Computed values

| Crystal | Symmetry | Case | Functional | Remark | Calculated band gap [eV] | experimental value |
|---|---|---|---|---|---|---|
| Au4Tm | I4/m | - | DFT (r2SCAN) | 4f levels left out | 0.00 | - |
| GaN2Zr3 | P6_3/mmc | - | r²SCANh | - | 0.00 | - |
| α-tin(II) selenide | Pnma | - | hybrid DFT (HSE06) | - | 0.96 | band gap = 0.86 eV (orthorhombic Pnma layered, 300 K, earlier reports) |
| PbZrO3 | Pbam | - | hybrid DFT (HSE06) | - | 3.86 | - |
| IrO6Y3 | R-3 | - | G0W0 with spin-orbit coupling | - | 3.85 | - |
| orthorhombic silicon diarsenide | Pbam | start: r²SCAN | GW (G₀W₀@r²SCAN) | - | 1.70 | - |
| LaGaSe2 | Pm | - | hybrid DFT (HSE06) | - | 0.95 | - |
| Rb2CdGeSe4 | Fddd | - | DFT (r2SCAN) | - | 2.37 | - |